crystal  space group  case  measured  functional  result
CuCdAlTe3  Cm  -  -  hybrid DFT (HSE06)  computed least direct gap 1.46 eV; computed band gap with spin-orbit coupling 1.31 eV
Na4GeO4  P-1  -  -  hybrid DFT (HSE06)  computed least direct gap 4.75 eV; computed band gap with spin-orbit coupling 4.66 eV
La2B4O9  P-1  -  -  hybrid DFT (HSE06)  computed least direct gap 6.91 eV; computed band gap with spin-orbit coupling 6.89 eV
paracostibite CoSbS  -  -  band gap 0.62 eV (single crystal, 10 K, absorption edge in optical conductivity)  hybrid DFT (HSE06)  computed least direct gap 1.34 eV; computed band gap with spin-orbit coupling 1.32 eV
CaV2O6  Pbcn  -  -  hybrid DFT (HSE06)  computed least direct gap 3.99 eV; density 3.87 g/cm³; energy above competing phases 62 meV/atom
petedunnite (CaZnSi2O6)  C2/c  -  -  hybrid DFT (HSE06)  computed least direct gap 6.36 eV
Sc2S3  R-3c  -  Sc2S3 (Fddd): band gap 2.8 eV  hybrid DFT (HSE06)  computed least direct gap 2.80 eV
SrMg2Bi2  P-3m1  -  -  hybrid DFT (HSE06)  computed least direct gap 1.07 eV; computed band gap with spin-orbit coupling 0.42 eV
K2Ca4Si8O21  P-1  -  -  hybrid DFT (HSE06)  computed least direct gap 6.41 eV
Mg2SnGeN4  I-42m  -  -  hybrid DFT (HSE06)  computed least direct gap 2.56 eV
Ga2Al4O9  C2/m  -  -  hybrid DFT (HSE06)  computed least direct gap 5.63 eV; computed band gap with spin-orbit coupling 5.53 eV
Ba2MgH6  P-3m1  -  -  hybrid DFT (HSE06)  computed least direct gap 3.97 eV
Ge5Si11  P1  -  -  hybrid DFT (HSE06)  computed least direct gap 1.41 eV
AgPtO2  P2/m  -  -  hybrid DFT (HSE06)  computed least direct gap 2.10 eV
BaBi2O6  P-31m  -  optical gap 2.6 eV (diffuse reflectance)  hybrid DFT (HSE06)  computed least direct gap 2.86 eV
GeSiO4  C2221  -  -  hybrid DFT (HSE06)  computed least direct gap 6.43 eV
MgMoN2  P63/mmc  -  -  hybrid DFT (HSE06)  computed least direct gap 2.38 eV
LiSrAs  Pnma  -  -  hybrid DFT (HSE06)  computed least direct gap 1.71 eV; density 4.05 g/cm³; energy above competing phases -62 meV/atom
Li3AgF6  R3  -  -  hybrid DFT (HSE06)  computed least direct gap 3.70 eV
LiCaAs  Pnma  -  -  hybrid DFT (HSE06)  computed least direct gap 1.80 eV
K2Se2  P-62m  -  -  hybrid DFT (HSE06)  computed least direct gap 2.21 eV
BaGa2GeS6  P1  spin polarisation off  BaGa2GeS6 (R3): band gap 3.37 eV; BaGa2GeS6 (trigonal, R3): density 3.89 g/cm³ (calculated from lattice parameters, X-ray)  hybrid DFT (HSE06)  computed least direct gap 3.55 eV; density 3.76 g/cm³
C2N2SeS2  Pnma  -  -  hybrid DFT (HSE06)  computed least direct gap 3.40 eV
Ba3In(BO3)3  R-3  -  -  hybrid DFT (HSE06)  computed least direct gap 5.62 eV; computed band gap with spin-orbit coupling 5.46 eV